Computed values

Task: estimate the DFT-PBEsol result for Hf on the Zr site (next to 6 Ge and 4 Si) in Ge2Si2TiZr in P2, no. 3 (1 out of 4).
Answer: lattice constant a 6.149 Å, lattice constant b 5.009 Å, lattice constant c 6.159 Å, mean distance from the doped site to its 10 nearest neighbours 2.793 Å and change in volume per atom -0.368 %

Q: What does DFT-PBEsol give for GeSi in Imm2, no. 44?
A: The lattice constant a is 3.929 Å, the lattice constant b is 3.934 Å, the lattice constant c is 16.64 Å, the density is 3.900 g/cm³, the mean distance to the nearest neighbour is 2.392 Å and the shortest distance between two atoms other than H is 2.369 Å.

Q: What does DFT-PBEsol give for anti-La2O3-type Mg3Sb2?
A: The lattice constant a is 4.556 Å and the lattice constant c is 7.182 Å.
As measured, Mg3Sb2 (P-3m1) has a = 4.582, c = 7.243 Å (La2O3 type, alpha form).

Task: estimate the DFT-PBEsol result for Bi on the Sn site (site 2 of 3) in Si7Sn3 in R3m, no. 160 (1 out of 12).
Answer: lattice constant a 4.097 Å, lattice constant c 49.95 Å, mean distance from the doped site to its 4 nearest neighbours 2.675 Å and change in volume per atom 0.796 %

Task: estimate the PBE+D3(BJ) result for As on the Se site in GaInSSe in R3m, no. 160 (1 out of 7).
Answer: lattice constant a 3.842 Å, lattice constant c 23.51 Å, mean distance from the doped site to its 3 nearest neighbours 2.443 Å and change in volume per atom -0.829 %

Task: estimate the DFT-PBE result for CGeSiSn in R3m, no. 160.
Answer: lattice constant a 3.769 Å, lattice constant c 18.55 Å, density 5.052 g/cm³, mean distance to the nearest neighbour 2.111 Å, mean distance from Ge to its 4 nearest neighbours 2.432 Å and mean distance from C to its 4 nearest neighbours 2.194 Å

Task: estimate the DFT-r2SCAN result for In on the Zn site (next to 4 S) in Cd2S3TeZn2 in P3m1, no. 156 (12.5% In doping).
Answer: lattice constant a 4.136 Å, lattice constant c 13.62 Å, mean distance from the doped site to its 4 nearest neighbours 2.629 Å and change in volume per atom 2.613 %

Q: What does DFT-PBEsol give for Sc2BAlN4 in P3m1?
A: The lattice constant a is 3.193 Å, the lattice constant c is 10.16 Å, the density is 3.399 g/cm³, the mean distance to the nearest neighbour is 1.835 Å and the mean distance from B to its 4 nearest neighbours is 1.797 Å.

Task: estimate the DFT (LDA) result for F on the O site in AlGaO3 in R3c, no. 161 (8.33% F doping).
Answer: lattice constant a 4.910 Å, lattice constant c 13.16 Å, mean distance from the doped site to its 4 nearest neighbours 2.118 Å and change in volume per atom 3.197 %

Q: What does DFT-PBE give for IrO2 in P42/mnm, no. 136?
A: The lattice constant a is 4.524 Å, the lattice constant c is 3.176 Å, the density is 11.46 g/cm³, the mean distance to the nearest neighbour is 1.973 Å and the shortest distance between two atoms is 1.973 Å.
When it is measured, a = 4.498 Å (powder, X-ray diffraction) and the density is 11.655 g/cm³.

Q: What does DFT-PBEsol give for FeB in Pnma?
A: The lattice constant a is 5.318 Å, the lattice constant b is 2.939 Å, the lattice constant c is 3.958 Å, the density is 7.156 g/cm³, the mean distance to the nearest neighbour is 1.955 Å and the shortest distance between two atoms is 1.793 Å.
In the lab, FeB (Pnma) shows a = 5.51, b = 2.95, c = 4.06 Å (powder, room-temperature XRD, on the paper's own axes) and a density of 6.75 g/cm³.

Task: estimate the DFT-PBE result for zinc-blende InSb in F-43m.
Answer: lattice constant a 6.628 Å, density 5.396 g/cm³, mean distance to the nearest neighbour 2.870 Å and shortest distance between two atoms 2.870 Å
As measured, InSb (F-43m) has a = 6.48 Å (300 K) and a density of 5.789 g/cm³ (zinc blende).

Task: estimate the DFT-PBEsol result for Al2AsSb in Pmn21, no. 31.
Answer: lattice constant a 4.187 Å, lattice constant b 8.391 Å and lattice constant c 5.907 Å

Q: What does DFT-PBE give for LuNaS2 in R-3m, no. 166?
A: The lattice constant a is 3.906 Å and the lattice constant c is 20.02 Å.
As measured, LuNaS2 (R-3m) has a = 3.891 Å (X-ray diffraction).

Task: estimate the DFT-PBEsol result for Sc on the Ti site in C2SiTi in P63mc, no. 186 (1 out of 8).
Answer: lattice constant a 3.225 Å, lattice constant c 10.40 Å, mean distance from the doped site to its 4 nearest neighbours 2.129 Å and change in volume per atom 1.325 %

Task: estimate the DFT-PBEsol result for CuAu-ordered Ga2PAs in P-4m2.
Answer: lattice constant a 3.923 Å and lattice constant c 5.545 Å